Calculations on B-type Lu2O3 with HSE06 yield a calculated lowest direct bandgap of 5.74 eV. Measurements on Lu2O3 (Ia-3) find a band gap of 5.5 eV. Calculations on orthorhombic-II HfO2 with HSE06 yield a calculated lowest direct bandgap of 4.98 eV. Experimentally, HfO2 (phase not stated) has a smallest direct gap of 5.9 eV. With HSE06, we obtain for Sr2GeSe4 (Ama2) a calculated lowest direct bandgap of 2.75 eV. When it is measured, the band gap is 2.0 eV (optical). With HSE06, we obtain for ordered Mg0.4Zn0.6Se0.2S0.8 (I-4m2) a calculated lowest direct bandgap of 3.47 eV, a calculated band gap in the presence of spin-orbit coupling of 3.40 eV, a ρ_calc of 3.46 g/cc and an energy relative to competing phases of 37 meV atom⁻¹. With HSE06, we obtain for CuMgGaSe3 (Cm) a calculated lowest direct bandgap of 1.39 eV and a calculated band gap in the presence of spin-orbit coupling of 1.37 eV. With HSE06, we obtain for Mg2Ge3O8 (C2/m) a calculated lowest direct bandgap of 5.55 eV. Calculations on Cu2CdSiTe3S (Cm) with r2SCANh yield a calculated lowest direct bandgap of 1.34 eV, a calculated band gap in the presence of spin-orbit coupling of 1.25 eV, a ρ_calc of 5.56 g/cc and an energy relative to competing phases of 34 meV atom⁻¹. With HSE06, we obtain for ZB InP a calculated lowest direct bandgap of 1.42 eV and a calculated band gap in the presence of spin-orbit coupling of 1.39 eV. Measurements on it find a band gap of 1.34 eV (zincblende, 300 K, direct) and a band gap of 1.35 eV (sphalerite, at Γ). With r2SCAN, we obtain for kyanite-type Al2GeO5 (P-1) a calculated lowest direct bandgap of 4.97 eV. With HSE06, we obtain for Li2AgPS4 (Pmn21) a calculated lowest direct bandgap of 3.74 eV. Calculations on Y3InS6 (Cmc21) with HSE06 yield a calculated lowest direct bandgap of 3.17 eV and a calculated band gap in the presence of spin-orbit coupling of 3.02 eV. With HSE06, we obtain for Si2Se (P21212) a calculated lowest direct bandgap of 0.62 eV. Calculations on Ba2Sc2O5 (Ima2) with HSE06 yield a calculated lowest direct bandgap of 4.21 eV and a calculated band gap in the presence of spin-orbit coupling of 4.20 eV. Calculations on Ag2HgSiSe4 (I-42m) with HSE06 yield a calculated lowest direct bandgap of 0.99 eV. Calculations on CdBe3Se4 (R3m) with HSE06 yield a calculated lowest direct bandgap of 2.52 eV, a calculated band gap in the presence of spin-orbit coupling of 2.32 eV, a ρ_calc of 4.80 g/cc and an energy relative to competing phases of 100 meV atom⁻¹. With HSE06, we obtain for ZrNbO4F (P2221) a calculated lowest direct bandgap of 4.85 eV, a ρ_calc of 4.78 g/cc and an energy relative to competing phases of 38 meV atom⁻¹. With HSE06, we obtain for Ca3CdTe4 (P-43m) a calculated lowest direct bandgap of 2.76 eV. With HSE06, we obtain for CdPo (F-43m) a calculated lowest direct bandgap of 0.14 eV, a calculated band gap in the presence of spin-orbit coupling of 0.00 eV, a ρ_calc of 6.92 g/cc and an energy relative to competing phases of -224 meV atom⁻¹. In the lab, it shows a density of 7.2 g/cm³ (sphalerite). With HSE06, we obtain for orthorhombic Bi2SiO5 (Cmc21) a calculated lowest direct bandgap of 4.02 eV and a calculated band gap in the presence of spin-orbit coupling of 3.67 eV. Calculations on CdIn3AsTe4 (P1) with HSEsol yield a calculated lowest direct bandgap of 1.33 eV, a calculated band gap in the presence of spin-orbit coupling of 1.06 eV, a ρ_calc of 5.84 g/cc and an energy relative to competing phases of 8 meV atom⁻¹. With HSE06, we obtain for Ca3Ga4O9 (Cmm2) a calculated lowest direct bandgap of 4.43 eV. With HSE06, we obtain for BaCu2SnS4 (P3121) a calculated lowest direct bandgap of 1.65 eV. Experiment gives it a band gap of 1.88 eV (UV-vis diffuse reflectance). With HSE06, we obtain for Ba2ThZrO6 (C2/m) a calculated lowest direct bandgap of 5.68 eV. Calculations on ordered BeTe0.6Se0.4 (C2) with HSE06 yield a calculated lowest direct bandgap of 3.28 eV. With HSE06, we obtain for ordered CdSn0.5Si0.5As2 (I-4) a calculated lowest direct bandgap of 0.92 eV. With HSE06, we obtain for NaBa2ReO6 (I4/m) a calculated lowest direct bandgap of 3.39 eV. With HSE06, we obtain for Sr3Ir(CN)3 (P63/m) a calculated lowest direct bandgap of 1.95 eV. Calculations on BaGa2O4 (P63) with HSE06 yield a calculated lowest direct bandgap of 4.88 eV. Calculations on BaZrTe3 (Pnma) with HSE06 yield a calculated lowest direct bandgap of 0.32 eV, a ρ_calc of 5.99 g/cc and an energy relative to competing phases of 21 meV atom⁻¹. Calculations on BiMg2FeO6 (R3) with HSE06 yield a calculated lowest direct bandgap of 2.51 eV and a calculated band gap in the presence of spin-orbit coupling of 2.54 eV. With HSE06, we obtain for CdGeAsP (I212121) a calculated lowest direct bandgap of 1.13 eV. With HSE06, we obtain for CaAl2O4 (P21) a calculated lowest direct bandgap of 6.17 eV.